According to DFT (r2SCAN), CuMn6AsTe5 (Amm2) has a mean atomic volume of 23 Å3/atom.

At the DFT (r2SCAN) level, FeZnSb (F-43m) shows a mean atomic volume of 19 Å3/atom.

According to DFT (r2SCAN), BeWO4 (F-43m) has a mean atomic volume of 20 Å3/atom.

According to r²SCAN+rVV10, Si2O3ClF (Pmn21) has a mean atomic volume of 15 Å3/atom.

According to DFT (r2SCAN), RaBa(CO3)2 (R3m) has a mean atomic volume of 16 Å3/atom.

At the DFT (r2SCAN) level, Rb3Al2(PO4)3 (Cmc21) shows a mean atomic volume of 16 Å3/atom.

According to DFT (PBE), Cs2PbS2 (Ibam) (nonmagnetic calculation) has a mean atomic volume of 41 Å3/atom.

In the lab, YNiSn (Pnma) shows a volume of 20.30 Å³/atom (diffraction). At the DFT (r2SCAN) level, YNiSn (F-43m) (nonmagnetic calculation) shows a mean atomic volume of 22 Å3/atom.

According to r²SCAN+U, RbMgFeF6 (Ima2) has a mean atomic volume of 15 Å3/atom.

According to DFT (PBE), LaU2Se4 (I-42d) has a mean atomic volume of 25 Å3/atom.

As measured, GaAsO4 (P3121) has a volume of 13.61 Å³/atom (173 K, diffraction). At the DFT (PBE) level, α-GaAsO4 (P3121) shows a mean atomic volume of 15 Å3/atom.

At the DFT (r2SCAN) level, CaMgGe2O6 (C2/c) shows a mean atomic volume of 12 Å3/atom.

At the DFT (PBE) level, Li3U2N5 (Cmmm) shows a mean atomic volume of 13 Å3/atom.

According to LAK, SrCa2P2 (P-3m1) has a mean atomic volume of 29 Å3/atom.

At the DFT (PBE) level, RbZr2N3 (I4/mmm) shows a mean atomic volume of 16 Å3/atom.

Experiment gives GaPO4 (P3121) a volume of 12.60 Å³/atom (173 K, diffraction). At the DFT (PBE) level, GaPO4 (Imma) shows a mean atomic volume of 10 Å3/atom.